DFT results

DFT-r2SCAN gives SrAuBi (No. 36) a volume per atom of 29.9 Å^3/atom. When SrAuBi (P63/mmc) is measured, the volume is 28.80 Å³/atom (diffraction).
DFT-r2SCAN gives Ba2YZrO6 (No. 12) a volume per atom of 15.9 Å^3/atom.